Computed values

tetragonal WAs2 (I4/mmm) | DFT (PBE) | second-order elastic constant C44: -9.70 GPa
AlAs (F-43m), on the lattice of AlP | DFT (r2SCAN) (remark: without LO-TO splitting) | maximum zone-center phonon frequency (no LO-TO splitting): 404 1/cm; vs measured: unstrained AlAs (zinc blende, F-43m): highest zone-centre phonon = 363 cm⁻¹ (Raman)
tetragonal ZrSiSe4 (P-4m2), 2 GPa | DFT (PBE) | calculated band-gap energy: 0.00 eV
orthorhombic MnCo3 (Cmmm) | MEAM (force field) | compression modulus: 185 GPa
orthorhombic CaPbSn2O6 (Pmm2) | SevenNet-l3i5 (machine-learned potential) (remark: without LO-TO splitting) | maximum zone-center phonon frequency (no LO-TO splitting): 711 1/cm
tetragonal Sn2ZrTiO6 (P4/mmm), using the Pb2ZrTiO6 cell parameters | DFT (PBEsol) (remark: without LO-TO splitting) | maximum zone-center phonon frequency (no LO-TO splitting): 742 1/cm
GeSe, sheet | DFT (PBEsol) | cell parameter a: 3.941 Å | unit-cell parameter b: 4.052 Å | average nearest-neighbor distance: 2.506 Å | geometric thickness (center to center of the outermost atoms): 2.651 Å | distance from selenium to the closest atom in its first coordination shell: 2.506 Å | maximum distance from Se to its first-shell neighbors: 2.670 Å
monoclinic KAgGeS3 (P2_1) | PBE+D3(BJ) | E_f: -0.69 eV atom⁻¹
orthorhombic YF3 (Immm) | DFT (LDA) | cell volume per atom: 14.0 Å^3/atom; vs measured: YF3 (Pnma): volume = 11.95 Å³/atom (diffraction)
hexagonal WSeS (P-6m2) | GFN1-xTB (tight binding) | conduction-band effective mass: 0.82 m0
trigonal LaYAl2O6 (P-3m1) | MACE-MPA-0+D3(BJ) (machine-learned potential) | softest optical mode frequency at q = 0 (negative if unstable): 99.24 1/cm
W2PtNi (Pmmm) | DFT (r2SCAN) | E_f: -0.03 eV atom⁻¹
hexagonal HfSi2 (P6/mmm) | DFT (r2SCAN) | mean density of states in a window of roughly ±0.2 eV centred on E_F: 0.501 states/eV per atom | Fermi velocity averaged over the Fermi surface: 7.962 10⁵ m/s
tetragonal PdSi (I4/mcm) | DFT (PBEsol) | mass per unit volume: 5.779 g/cm³ | average nearest-neighbor distance: 2.429 Å | cell parameter a: 8.202 Å | c lattice constant: 4.596 Å | minimum pair distance r_min around Pd sites: 2.429 Å; vs measured: PdSi (MnP type, Pnma): density = 7.62 g/cm³ (X-ray density)
trigonal ordered Sn0.5Si0.5C (P3m1) | PBE0 | calculated minimum vertical band gap: 4.033 eV
rhombohedral Al2O3 (R3m), uniaxial strain ∥ [11-20]: +1.5% | PET-MAD-S 1.6 (machine-learned potential) | strain energy per atom: 1.456 meV/atom | uniaxial stress σ (positive in tension): 3.506 GPa
hexagonal WSi2, -4.5% biaxial (0001) strain at constant perpendicular cell length | DFT (PBE) | strain energy per atom: 103.1 meV/atom | mean in-plane stress σ_∥ (positive = tensile): -30.16 GPa
tetragonal Ba3HfTi2O9 (P4mm), under uniaxial strain of -3% in the [001] direction, other dimensions fixed | r²SCAN+rVV10 | conduction-band effective mass: 0.69 m0
WMo3S6Se2 (Cm), +4.5% biaxial strain in the (100) plane, other dimensions held | DFT (PBE) | calculated minimum vertical band gap: 0.862 eV
trigonal ordered In0.5Al0.5Sb (P3m1) | HSE06@PBE | calculated band-gap energy: 1.08 eV
orthorhombic Co2InNi (Cmmm) | revTPSS | mean density of states in a window of roughly ±0.2 eV centred on E_F: 1.308 states/eV per atom | Fermi velocity averaged over the Fermi surface: 2.099 10⁵ m/s | spin polarization P close to the Fermi level: -71.62 % | largest single-site spin moment (m_max): 1.281 μB
monoclinic TaWGe2Si2 (C2/m), +1% equibiaxial strain in (010) | PET-MAD-S 1.6 (machine-learned potential) | strain energy per atom: 3.179 meV/atom | mean in-plane stress σ_∥ (positive = tensile): 3.424 GPa
wurtzite GeC (P63mc), started as wurtzite | GFN1-xTB (tight binding) | energy relative to the P3m1 phase: 6.39 meV/atom
tetragonal BaTiO3 (P4mm) | GW (G0W0 from PBE) | calculated band-gap energy: 3.35 eV; vs measured: band gap = 3.2 eV (tetragonal)